DFT results

compound  space group  experiment  theory  result
Ti5Si2Sb2  Cmce  -  r2SCAN  DOS at EF 0.63 per eV per atom
LiBa2Si3  Fddd  -  r2SCAN  bandgap pressure coefficient αP -10.3 meV/GPa; calculated band gap volume deformation potential 0.43 eV; calculated volume deformation potential of the minimum direct band gap 0.28 eV; bulk modulus of elasticity 41.9 GPa
BeSb2  C2/c  -  r²SCAN+rVV10  elastic modulus c44 45.9 GPa; elastic modulus c55 45.9 GPa; elastic modulus c66 45.7 GPa; elastic modulus c15 0.2 GPa; elastic modulus c25 -0.1 GPa; elastic modulus c35 0.2 GPa
Na3GdMn3O3(AsO4)3  P63/m  -  r²SCAN+U  Vzz(Na) -1.57 ×10²¹ V/m²; EFG asymmetry (Na) 0.79; size of the Na NMR quadrupolar coupling CQ 3.94 MHz; highest ν_NQR(Na) 2.16 MHz; Vzz(Gd) 9.65 ×10²¹ V/m²; EFG asymmetry (Gd) 0.00
BaErMn2O5  P4/nmm  -  r²SCAN+U  average partial charge on barium by Bader partitioning 1.55 e; average partial charge on erbium by Bader partitioning 2.21 e; average partial charge on manganese by Bader partitioning 1.59 e; average partial charge on oxygen by Bader partitioning -1.39 e
wurtzite-derived Mg2SbN3  Cmc21  -  r2SCAN  Vzz(Mg) 1.14 ×10²¹ V/m²; EFG asymmetry (Mg) 0.67; size of the Mg NMR quadrupolar coupling CQ 5.47 MHz; highest ν_NQR(Mg) 1.53 MHz; Vzz(Sb) -16.1 ×10²¹ V/m²; EFG asymmetry (Sb) 0.75
ScMn4Ge6  I-42m  -  r2SCAN  calculated VBM–CBM gap 0.00 eV
TaSBr  F-43m  -  r2SCAN  Vzz(Ta) 12.4 ×10²¹ V/m²; EFG asymmetry (Ta) 0.00; size of the Ta NMR quadrupolar coupling CQ 947 MHz; highest ν_NQR(Ta) 203 MHz; Vzz(S) -1.14 ×10²¹ V/m²; EFG asymmetry (S) 0.02
Cs2Ti2O5  C2/m  -  r²SCAN+SOC  valence-band spin splitting 0.00 meV; valence-band spin-splitting strength αv 0.00 eV Å; conduction-electron spin splitting 0.00 meV; spin-splitting parameter α of the conduction band 0.00 eV Å
Gd2Si2O7  P2_1/c  -  r2SCAN  Bader volume averaged over Gd sites 15.1 Å³; Bader volume averaged over Si sites 2.8 Å³; Bader volume averaged over O sites 15.8 Å³
KCdCl3  Pnma  refractive index = 1.7 (powder, at 589 nm, least principal value, grain immersion in white light)  r²SCAN+rVV10 shifted to the HSE06 gap  n(0) 1.76; clamped-ion dielectric permittivity ε(∞) 3.10; refractive index at 589 nm 1.79; zero-frequency electronic birefringence Δn(0) 0.019; birefringence at 589 nm 0.020; Abbe coefficient 40
FeNi4Ir2  C2/m  -  r2SCAN  B0 236 GPa
C8H15FN6O4S  P-1  -  r²SCAN+rVV10 shifted to the HSE06 gap  optical absorption edge at 1 μm⁻¹ (direct transitions only) 4.61 eV; calculated E_onset − Eg 0.07 eV; optical absorption edge at 10 μm⁻¹ (direct transitions only) 4.66 eV; α_direct at λ = 589 nm 0.00 per μm; photovoltaic efficiency limit of a 0.5 μm film from direct optical transitions 0.0 %
ThNAt  P4/nmm  -  HSE06  calculated VBM–CBM gap 3.53 eV
MgRh6SiP3  P-6m2  -  r2SCAN  nearest-neighbour Rh–P distance 2.31 angstrom; nearest-neighbour Rh–Si distance 2.48 angstrom; nearest-neighbour Mg–P distance 2.89 angstrom
Rb2CuScCl6  Fm-3m  -  r²SCAN+rVV10  4p orbital population per Rb atom (occupied states) 6.0; centroid of the occupied Rb 4p PDOS (E_VBM = 0) -10.82 eV; 3d orbital population per Cu atom (occupied states) 9.8; centroid of the occupied Cu 3d PDOS (E_VBM = 0) -0.53 eV; 3d orbital population per Sc atom (occupied states) 1.6; 3p orbital population per Cl atom (occupied states) 5.6